First-principles data

CrNb3N3 (Immm, no. 71) / DFT-PBEsol / V/N: 11 A^3/atom
HgCd5S5Te (P3m1, no. 156), under 4 GPa / SevenNet-0+D3(BJ) (machine-learned potential) / V/N: 25 A^3/atom
SnIrTe4 (P2/m, no. 10) / r2SCAN+D3(BJ)-ATM / V/N: 27 A^3/atom
K2TeI6 (I4/m) / DFT-r2SCAN / V/N: 43 A^3/atom
ScCuPb (P-62m), +1.6% biaxial strain in the (10-10) plane / PET-MAD-S 1.6 (machine-learned potential) / V/N: 20 A^3/atom
C8H24Ga2N2 (P21/c) / rVV10 / V/N: 9 A^3/atom
Al6ScBSb8 (P3m1, no. 156) / DFT-PBEsol / V/N: 28 A^3/atom
kesterite-type CZTSe, (110)-plane biaxial strain: +0.75% / PET-OMat-S+D3(BJ) (machine-learned potential) / V/N: 23 A^3/atom; vs expt.: unstrained Cu2ZnSnSe4 (I-42m): volume = 22.93 Å³/atom (diffraction)
AlNiTi (P6_3/mmc, no. 194) / DFT-PBEsol / V/N: 13 A^3/atom
Cd7MgS4Se4 (P3m1, no. 156) / DFT-r2SCAN / V/N: 27 A^3/atom
CsIBr (C2/m, no. 12), C2/m-ordered, unlike-pair fraction 100% / DFT-r2SCAN / V/N: 51 A^3/atom
full-Heusler SnNi2Zr / PET-OMat-S (machine-learned potential) / V/N: 16 A^3/atom; vs expt.: volume = 15.45 Å³/atom (diffraction)
MgPb5Se6 (C2/m, no. 12) / DFT-PBEsol / V/N: 27 A^3/atom
wurtzite HgTe (P63mc) / PET-OMat-S+D3(BJ) (machine-learned potential) / V/N: 35 A^3/atom; vs expt.: HgTe (F-43m): volume = 33.85 Å³/atom (diffraction)
BiCu2Ca2Sb (P-4m2, no. 115) / DFT-PBEsol / V/N: 23 A^3/atom
CuRu4Ni3 (P2/m) / MACE-MPA-0 (machine-learned potential) / V/N: 13 A^3/atom
YLa7O12 (Pm, no. 6), (001)-plane biaxial strain: +1.6% / DFT-PBEsol / V/N: 15 A^3/atom
Cu2MgSiSSe3 (Cm, no. 8), (001)-plane biaxial strain: +1.6% / DFT-PBEsol / V/N: 21 A^3/atom
InGaS3 (P61), -2% biaxial strain in the (0001) plane / DFT-PBEsol / V/N: 23 A^3/atom
silver (Ag), (111)-plane biaxial strain: -1.5% / DFT-HSE06 (remark: doubtful: the k-mesh, or the interpolation on it, may be too coarse) / V/N: 18 A^3/atom; vs expt.: unstrained Ag (Fm-3m): volume = 17.06 Å³/atom (diffraction)
PdAuSn6 (R-3) / HSE12 / V/N: 25 A^3/atom
Sn2GeSeTe2 (P3m1, no. 156), (0001)-plane biaxial strain: -3% / DFT-PBEsol / V/N: 27 A^3/atom
Eu2STe (Pmc21) / DFT-PBEsol / V/N: 30 A^3/atom
Zr2Ru3Ni (R-3m) / r2SCAN+rVV10 / V/N: 16 A^3/atom
CuZrMg2 (P4/mmm, no. 123) / SevenNet-l3i5 (machine-learned potential) / V/N: 19 A^3/atom
CoInI3 (C2/m, no. 12) / r2SCAN+rVV10 / V/N: 38 A^3/atom
barium metasilicate (BaSiO3) (P2_12_12_1, no. 19), (001)-plane biaxial strain: +2.4% / r2SCAN-L / V/N: 16 A^3/atom
Hf2N2Se (P-3m1) / vdW-DF3-opt1 / V/N: 15 A^3/atom
ordered Ni3Si0.5Ge0.5 (R-3m, no. 166), ε_[0001] = +0.5%, uniaxial / MACE-MPA-0 (machine-learned potential) / V/N: 11 A^3/atom
In2Cu2S3Te (C2, no. 5), under 2 GPa / MACE-MPA-0+D3(BJ) (machine-learned potential) / V/N: 22 A^3/atom
Mo5CrTa6 (Immm, no. 71) / CHGNet 0.3.0 (machine-learned potential) / V/N: 17 A^3/atom
Ga2MnV3C2 (P-6m2, no. 187) / PET-OMat-S (machine-learned potential) / V/N: 12 A^3/atom